First-principles data

crystal, symmetry, case, measured, functional, remark, result
rhombohedral GeBiSbSe4, "R3m, no. 160", "freestanding sheet, 1-layer slab", -, LDA, doubtful, work function 5.91 eV
rhombohedral NbSSe, "R3m, no. 160", "freestanding sheet, 1-layer slab", -, r2SCAN+rVV10, -, density of states within about 0.2 eV of the Fermi level 0.905 states/eV per atom
trigonal VTiZrN3, "P3m1, no. 156", -, -, MACE-MPA-0 (machine-learned potential), without LO-TO splitting, highest zone-center phonon frequency 503 cm-1
fcc Ir, Fm-3m, -, volume = 14.15 Å³/atom (diffraction), PBE, -, volume 14.5 Å³/atom
TiRhCu2Al8, P422, "neutral O interstitial, 24-atom cell", -, r2SCAN, -, density of states within about 0.4 eV of the Fermi level 0.388 states/eV per atom
(001)-oriented tetragonal ordered Zr0.2Ti0.8N surface, "I4/m, no. 87", film thickness 6.4 Å, -, r2SCAN, -, surface energy 1.43 J/m2
MoCrC2, P-3m1, "neutral Mo vacancy, 36-atom cell", -, PBE, -, density of states within about 0.4 eV of the Fermi level 0.541 states/eV per atom
(100)-oriented FeB-type TiSi surface, "Pnma, no. 62", film thickness 9.7 Å, "bulk TiSi (Pnma): band gap = 0 eV (metallic, no gap)", optB86b-vdW, -, calculated band gap 0.00 eV
zincblende InP, -, -, "band gap = 1.41 eV (zincblende, 0 K)", PBE0@PBE, -, calculated widest gap near the Fermi level 1.992 eV; calculated gap between filled and empty levels 1.992 eV
(110)-oriented half-Heusler PdScSb surface, -, film thickness 11.1 Å, -, HSE06, -, electron affinity 3.70 eV
Pt2Ni2Pd, Cm, -, -, PET-OMat-S (machine-learned potential), -, transverse speed of sound in a polycrystal 2.144 km/s; elastic Debye temperature 299.5 K
(110)-oriented orthorhombic ordered Ge0.5Si0.5O2 surface, "C222_1, no. 20", film thickness 5.1 Å, -, optB88-vdW, -, electron affinity 4.44 eV
cubic Zn4Li4As3P, "P-43m, no. 215", -, -, PET-OMat-S (machine-learned potential), -, volume 17.2 Å³/atom
monoclinic ordered Mg0.5Zn0.5O, "Cm, no. 8", "Cu_Zn (site 3 of 3), 11.1% Cu doping", -, PBEsol+U+D3, -, calculated gap between filled and empty levels 1.191 eV
Pb3ZrSn2O9, Amm2, -, -, SCAN, -, calculated band gap 3.04 eV
Hf4SeS7, P3m1, -, -, PBE+D3(BJ), doubtful, mean electronic relative permittivity 9.486